Calculated properties

Q: What does r2SCAN+D4 give for C₂Cl₃N (space group #14) (at a pressure of 1.5 GPa)?
A: The calculated band gap is 4.64 eV.

Q: What does PBEsol give for Mg₃Ni₄V (space group #166)?
A: The volume is 13.1 Å³/atom.

Q: What does MS0 give for C5H12N2S (space group P21/c) (remark: doubtful)?
A: The mean electron mass is 3.32 m_e.

Task: estimate the LDA result for In₃Ti₄V (space group #139) (+1% uniaxial strain parallel to [100]).
Answer: density of states within about 0.2 eV of the Fermi level 0.643 states/eV per atom

Task: estimate the SOGGA result for HfNb2AlC2 (space group P63/mmc).
Answer: energy of formation -0.74 eV/atom

Task: estimate the PBEsol result for Co₄CuPd (space group #8).
Answer: net moment 1.17 μB/atom

Q: What does TASK give for CsGaTe2 (space group Ama2)?
A: The mean electron mass is 1.11 m_e.

Q: What does MS-PBEl give for CHf₃Mg (space group #221)?
A: The energy of formation is -0.32 eV/atom.

Q: What does HSE06 give for CuPo (space group #216)?
A: The density of states within about 0.2 eV of the Fermi level is 0.646 states/eV per atom, the mean Fermi velocity is 7.300 10⁵ m/s, the elastic constant C11 is 46.36 GPa, the elastic constant C12 is 51.33 GPa and the elastic constant C44 is -0.55 GPa.

Task: estimate the HSEsol result for Cl₃CuRb₂ (space group #139).
Answer: calculated smallest direct gap 3.712 eV and hole mass (harmonic mean over directions) 2.273 m_e

Task: estimate the HSE06 result for Ge₂HgMgP₄ (space group #82) (+2.4% uniaxial strain parallel to [001]).
Answer: mean transverse strain -0.795 %

Task: estimate the PET-MAD-S 1.6 (machine-learned potential) result for triclinic Ag₂Mo₂O₇ (+2% isotropic strain within the (100) plane).
Answer: volume 13.9 Å³/atom
As measured, unstrained Ag2Mo2O7 (P-1) has a volume of 13.37 Å³/atom (diffraction).

Task: estimate the r2SCAN result for In₃Ru (space group #136) (-2.4% uniaxial strain parallel to [100]).
Answer: volume 22.4 Å³/atom

Task: estimate the SevenNet-0 (machine-learned potential) result for As₄Br₂O₆Sr (space group #139) (remark: doubtful: it includes the strain energy of another functional's geometry).
Answer: energy of formation -1.14 eV/atom

Q: What does mBJ give for HfO₅W (space group #6) (remark: doubtful)?
A: The mean electron mass is 1.40 m_e.

Q: What does rVV10 give for C₃H₅ClN₂S (space group #14) (remark: without LO-TO splitting)?
A: The top optical phonon is 3222 cm-1.

Task: estimate the PBEsol result for K₂SeSnTe (space group #11) (+2.25% strain along [010], no Poisson relaxation).
Answer: calculated smallest direct gap 1.122 eV

Q: What does PBE+U give for Gd10CoSnSb4 (space group I422)?
A: The lattice constant a is 12.06 Å and the lattice constant c is 6.164 Å.

Task: estimate the HSEsol result for S₂Se₄Sn₂Ti (space group #156) (at a pressure of 3 GPa).
Answer: calculated smallest direct gap 0.829 eV and median energy of the optical transitions 4.072 eV

Q: What does rVV10 give for C₄H₃BrN₂ (space group #14)?
A: The calculated band gap is 2.96 eV.

Q: What does PBEsol give for CdCs₄MgSi₂ (space group #12) (remark: without LO-TO splitting)?
A: The top optical phonon is 363 cm-1.

Q: What does HSE06 give for Cs₂H₅Ni (space group #123)?
A: The shear modulus (Hill average) is 13.58 GPa, the Young's modulus (Hill average) is 33.12 GPa, the elastic constant C11 is 44.38 GPa, the elastic constant C12 is 1.93 GPa, the elastic constant C13 is 9.73 GPa and the elastic constant C33 is 47.02 GPa.

Q: What does DSH give for sanmartinite (O₄WZn) (at a pressure of 20 GPa)?
A: The calculated band gap is 5.20 eV.

Q: What does r2SCAN+D3(BJ) give for C5FeO5 (space group C2/c) (at 0.5 GPa) (remark: doubtful)?
A: The hole mass (harmonic mean over directions) is 6.019 m_e.